Calculations on SrCaTe2 [No. 123] with DFT-PBEsol yield a calculated bandgap of 1.5 eV.
Experimentally, unstrained MgBi2O6 (P42/mnm) has an optical gap of 1.61 eV (diffuse reflectance). With N12, we obtain for MgBi2O6 [P42/mnm] (+1% uniaxial strain along [001]) a calculated bandgap of 0.0 eV.
With DFT-HSE06, we obtain for PtHgF6 [No. 148] a calculated bandgap of 3.9 eV.
Calculations on Sr2SeF2 [No. 139] with DD-PBE0 yield a calculated bandgap of 4.9 eV.
Calculations on Sc3HfSb2C2 [No. 156] with DFT-PBEsol yield a calculated bandgap of 0.0 eV.
Calculations on PbGe4S2Se3 [R3m] with DFT-HSE06 yield a calculated bandgap of 0.8 eV.
With DD-r2SCANH, we obtain for Li2HgSnSeTe3 [No. 8] (+1.6% [010] uniaxial strain) a calculated bandgap of 1.4 eV.
With DFT-HSE06, we obtain for LuCuSnS3 [P21/m] a calculated bandgap of 2.0 eV.
Calculations on Rb2AuCl [No. 63] (+1.2% [010] uniaxial strain) with DFT-HSE06 yield a calculated bandgap of 0.7 eV.
With AM05, we obtain for Ba2FeAgO6 [No. 225] (remark: not the ground state) a calculated bandgap of 0.0 eV.
In experiments on unstrained Bi2Se2Te (alloy, R-3m), the band gap is 0.25 eV (ARPES at 10-80 K). With DFT (LDA), we obtain for skippenite (Bi2Se2Te) [No. 166] (under +1.2% shear between [1-100] and [11-20]) a calculated bandgap of 0.6 eV.
Calculations on CdGaAlSe3Te [No. 1] (same cell size and shape as CdInAlSe3Te) with M06 yield a calculated bandgap of 2.8 eV.